Computed values

MgRuPb2O6 [C2/m]; MACE-MPA-0 (machine-learned potential) (remark: without LO-TO splitting); ω_max(Γ) 594 cm-1
SrCu3Ag2 [P6/mmm]; GGA-PBEsol (remark: without LO-TO splitting); ω_max(Γ) 227 cm-1
InSn [P4/mmm]; HSE06 hybrid DFT (remark: without LO-TO splitting); ω_max(Γ) 79 cm-1
YAlSi2O7 [C2]; r2SCAN meta-GGA (remark: without LO-TO splitting); ω_max(Γ) 994 cm-1
ZnAl2Se4 [P-42m]; r2SCAN meta-GGA (remark: without LO-TO splitting); ω_max(Γ) 408 cm-1
Ca2GeSiN4 [I-4]; MACE-MPA-0+D3(BJ) (machine-learned potential) (remark: without LO-TO splitting); ω_max(Γ) 806 cm-1
Zr3S2Se4 [R3], +2% uniaxial strain along [0001], other dimensions held; PET-OMat-S+D3(BJ) (machine-learned potential) (remark: without LO-TO splitting); ω_max(Γ) 305 cm-1
C54 TiGe2 [Fddd], -0.5% biaxial strain in the (001) plane; DFT-LDA (remark: without LO-TO splitting); ω_max(Γ) 322 cm-1
Sc6Bi2PS3 [C2/m]; r2SCAN meta-GGA (remark: without LO-TO splitting); ω_max(Γ) 308 cm-1
NbPt2 [P6/mmm], at 12 GPa; optB88-vdW (remark: without LO-TO splitting); ω_max(Γ) 201 cm-1
ZrVAs [I4/mmm]; GGA-PBEsol (remark: without LO-TO splitting); ω_max(Γ) 309 cm-1
Nb3CoMo4 [P4/mmm]; MACE-MPA-0 (machine-learned potential) (remark: without LO-TO splitting); ω_max(Γ) 242 cm-1
RuPd5 [P-62m], +3% uniaxial strain along [11-20]; MACE-MPA-0 (machine-learned potential) (remark: without LO-TO splitting); ω_max(Γ) 175 cm-1
WP2 [C2/m], -3% biaxial strain in the (100) plane; GGA-PBEsol (remark: without LO-TO splitting); ω_max(Γ) 486 cm-1 [measured: unstrained WP2 (C2/m): highest zone-centre phonon 508 cm⁻¹ (single crystal, Raman scattering)]
Sc2InC [R3m]; GGA-PBEsol (remark: without LO-TO splitting); ω_max(Γ) 507 cm-1
HfRuI6 [P-31m], -1.5% biaxial strain in the (0001) plane; HSE06+D3 (remark: without LO-TO splitting); ω_max(Γ) 209 cm-1